DFT results

MACE-MPA-0+D3(BJ) (machine-learned potential) predicts that AlB2GaP4 in Amm2, #38 (remark: without LO-TO splitting) has a top zone-centre optical mode of 492 cm⁻¹. r²SCAN+D3(BJ) gives BaCa2O2SrTe2 in P3m1, #156 (remark: without LO-TO splitting) a top zone-centre optical mode of 557 cm⁻¹. GFN1-xTB (tight binding) gives InGa2P3 in I-4m2 (+2.4% biaxial strain in the (001) plane) (remark: without LO-TO splitting) a top zone-centre optical mode of 333 cm⁻¹. PET-OMat-S (machine-learned potential) gives Cd2S2TeZn in P3m1, #156 (remark: without LO-TO splitting) a top zone-centre optical mode of 282 cm⁻¹. SevenNet-0 (machine-learned potential) gives O8Ta2W in Cm, #8 (+2.25% biaxial strain in the (001) plane) (remark: without LO-TO splitting) a top zone-centre optical mode of 780 cm⁻¹. r²SCAN+D3(BJ) gives O4Rb2Te in I4/mmm, #139 (remark: without LO-TO splitting) a top zone-centre optical mode of 733 cm⁻¹. DFT (r2SCAN) predicts that CuGe2Sb3 in Imm2 (remark: without LO-TO splitting) has a top zone-centre optical mode of 227 cm⁻¹. PET-MAD-S 1.6 (machine-learned potential) gives RhGaS in Pmn21 (+2% uniaxial strain along [010]) (remark: without LO-TO splitting) a top zone-centre optical mode of 389 cm⁻¹. DFT-PBEsol gives Al2AsSb in P4/mmm, #123 (remark: without LO-TO splitting) a top zone-centre optical mode of 275 cm⁻¹. DFT-PBEsol gives BiF6K2Rb in R3, #146 (+2% biaxial strain in the (11-20) plane) (remark: without LO-TO splitting) a top zone-centre optical mode of 413 cm⁻¹. DFT (r2SCAN) predicts that O6Pb2TiZr in Cm, #8 (remark: without LO-TO splitting) has a top zone-centre optical mode of 718 cm⁻¹. DFT-PBEsol gives GaPSi in R3m, #160 (remark: without LO-TO splitting) a top zone-centre optical mode of 501 cm⁻¹. MACE-MPA-0 (machine-learned potential) gives CaSe3 in Aea2 (remark: without LO-TO splitting) a top zone-centre optical mode of 238 cm⁻¹. PET-OMAD-S (machine-learned potential) predicts that CsCu3SSe in P3m1, #156 (remark: without LO-TO splitting) has a top zone-centre optical mode of 407 cm⁻¹. r²SCAN+D3(BJ) gives Hf2TiS2Se4 in P3m1 (-4.5% biaxial strain in the (0001) plane, other dimensions held) (remark: without LO-TO splitting) a top zone-centre optical mode of 354 cm⁻¹. DFT-PBEsol predicts that Zr5Cd in Cmmm (remark: without LO-TO splitting) has a top zone-centre optical mode of 190 cm⁻¹. r²SCAN+D3(BJ) gives NbS2Se2Sn in P-6m2, #187 (at 0.5 GPa) (remark: without LO-TO splitting) a top zone-centre optical mode of 371 cm⁻¹. MACE-MPA-0 (machine-learned potential) predicts that AgBTi in Cmcm, #63 (+2.4% biaxial strain in the (100) plane) (remark: without LO-TO splitting) has a top zone-centre optical mode of 769 cm⁻¹. SOGGA11 predicts that zinc-blende MgSe in F-43m (remark: without LO-TO splitting) has a top zone-centre optical mode of 254 cm⁻¹. Experiment gives unstrained SZn (F-43m) a highest zone-centre phonon of 278 cm⁻¹ (at 16 K, by Raman scattering). Stillinger-Weber (force field) predicts that hexagonal SZn (+2.25% shear strain between [1-100] and [0001]) (remark: without LO-TO splitting) has a top zone-centre optical mode of 474 cm⁻¹. hybrid DFT (HSE06) gives As2B4PSb in R3m, #160 (-0.5% biaxial strain in the (11-20) plane) (remark: without LO-TO splitting) a top zone-centre optical mode of 811 cm⁻¹. DFT-PBEsol predicts that MgCdSn2Sb4 in I-4 (remark: without LO-TO splitting) has a top zone-centre optical mode of 254 cm⁻¹. GFN1-xTB (tight binding) gives C5NbSi4 in P3m1, #156 (remark: without LO-TO splitting) a top zone-centre optical mode of 810 cm⁻¹. SevenNet-0 (machine-learned potential) predicts that Pb4S2SeTe in P4mm, #99 (remark: without LO-TO splitting) has a top zone-centre optical mode of 194 cm⁻¹.